DFT results

Crystal	Space group	System	Theory	Remark	Result	measured
ordered Zr0.25Ti0.75NCl	#35	-	PBE+D3(BJ)	-	a-axis length 6.647 angstrom; unit-cell parameter b 7.953 angstrom; c 7.843 angstrom; crystallographic density Dx 3.466 g/cm^3; average nearest-neighbor distance ⟨dNN⟩ 2.163 angstrom; mean interlayer d-spacing 7.843 angstrom	-
YAlO3	-	(11-20) film, about 11 Å thick (on the ordered crystal's own axes)	PBE	-	a-axis length 5.239 angstrom; unit-cell parameter b 7.456 angstrom; average nearest-neighbor distance ⟨dNN⟩ 1.950 angstrom; height difference Δz between the highest and lowest atoms 9.867 angstrom	-
ordered Mg0.5Cd0.5SnO3	#146	Tl incorporated on the Cd sublattice, site fraction 1/4	PBEsol	-	a-axis length 5.421 angstrom; c 14.47 angstrom; average distance from the impurity site to the 6 nearest atoms 2.394 angstrom; relative change in mean atomic volume 1.211 %	-
trichromium silicide (Cr3Si)	#223	-	PBE	-	a-axis length 4.512 angstrom	a = 4.56 Å
MgSnCTe	-	(11-20)-oriented film, with a thickness of about 8 Å, orientation given in the ordered crystal's own axes	PBE	-	a-axis length 6.725 angstrom; unit-cell parameter b 7.514 angstrom; average nearest-neighbor distance ⟨dNN⟩ 2.294 angstrom; height difference Δz between the highest and lowest atoms 7.278 angstrom	-
magnesium sulphide (MgS)	#186	Cu incorporated on the Mg sublattice (site 1 of 2), site fraction 1/16	r2SCAN	-	a-axis length 3.988 angstrom; c 13.02 angstrom; average distance from the impurity site to the 4 nearest atoms 2.347 angstrom; relative change in mean atomic volume -1.215 %	-
CdMg5Te6	#5	Sb incorporated on the Mg sublattice (site 3 of 3), site fraction 1/15	LDA	-	a-axis length 7.237 angstrom; unit-cell parameter b 4.227 angstrom; c 20.55 angstrom; average distance from the impurity site to the 6 nearest atoms 3.021 angstrom; relative change in mean atomic volume 1.265 %	-
HfZrCN	R3m	Pb substituting for Zr, 25% Pb	PBEsol	-	a-axis length 3.292 angstrom; c 16.13 angstrom; average distance from the impurity site to the 6 nearest atoms 2.463 angstrom; relative change in mean atomic volume 4.748 %	-
zinc-blende gallium(III) nitride	#216	Sn incorporated on the Ga sublattice, site fraction 1/16	PBEsol	-	a-axis length 4.541 angstrom; average distance from the impurity site to the 4 nearest atoms 2.091 angstrom; relative change in mean atomic volume 2.981 %	-
Ga4BAs5	R3m	-	PBE	doubtful: the k-mesh, or the interpolation on it, may be too coarse	a-axis length 4.008 angstrom; c 47.58 angstrom	-
B2AsSb	R3m	Si substituting for B (next to 3 As and 1 Sb), 1 in 14	LDA	-	a-axis length 3.548 angstrom; c 17.36 angstrom; average distance from the impurity site to the 4 nearest atoms 2.400 angstrom; relative change in mean atomic volume 3.141 %	-
CdZnTe2	P-4m2	In substituting for Zn, under -2% of biaxial strain in the (001) plane, 12.5% In	PBE	-	a-axis length 4.419 angstrom; c 6.705 angstrom; average distance from the impurity site to the 4 nearest atoms 2.950 angstrom; relative change in mean atomic volume 1.713 %	-